First-principles data

compound	space group	case	functional	remark	net magnetization [μB/atom]	experiment
rutile iron difluoride	P4_2/mnm, tetragonal	under biaxial strain of -1% in the (001) plane	r²SCAN	-	0.00	FeF2 (amorphous): saturation moment per atom 1.3 μB (film, approximate; saturated at high field, below 21 K, magnetization)
RbFeZr2O6	Amm2	-	PBEsol	not the ground state	0.50	-
triclinic CrSb2F12	P-1, triclinic	-	r2SCAN+rVV10	-	0.27	-
trigonal Re2S3Te	P3m1, trigonal	-	RPBE	-	0.06	-
cubic intermetallic ScNi3	Pm-3m, cubic	in the unit cell of ScPd3	PBEsol	-	0.13	-
trigonal Sr2GeMnO6	P-3m1, trigonal	-	PBE+U	not the ground state	0.30	-
TiV3O8	Pmm2	-	PW91	-	0.25	-
Heusler TiCo2Sn	-	[110] axis strained by +2%, remaining dimensions unchanged	PBEsol	-	0.50	unstrained TiCo2Sn (L2_1 Heusler, Fm-3m): saturation moment per atom 0.4925 μB (5 K, SQUID magnetometry)
orthorhombic intermetallic Fe2Co3Ni3	Pmmm, orthorhombic	under biaxial strain of +1.5% in the (001) plane	PBE	-	1.48	-
tetragonal iron nickel boride (Fe2NiB)	I-4, tetragonal	-	PBEsol	-	0.96	-
orthorhombic yttrium iron germanide (YFe4Ge2)	Pnnm, orthorhombic	-	PBE	-	1.18	-
monoclinic calcium cobalt silicide (Ca4Co4Si3)	C2/c, monoclinic	-	PBE	-	0.00	-
D03 triiron aluminide	-	-	PBEsol	-	1.46	saturation moment per atom 1.3 μB
Ba2CuTeO6	I4/m	on the lattice of Sr2CuTeO6	HSE06	-	0.10	-
rhombohedral sodium bismuth iron oxide (Na4BiFe3O8)	R-3m, rhombohedral	-	r²SCAN	-	0.31	-
NiFe	R-3m	-	r²SCAN	-	0.00	Fe0.5Ni0.5 (alloy, Fm-3m): saturation moment per atom 1.56 μB (single crystal, 300 K, disordered, volume magnetization)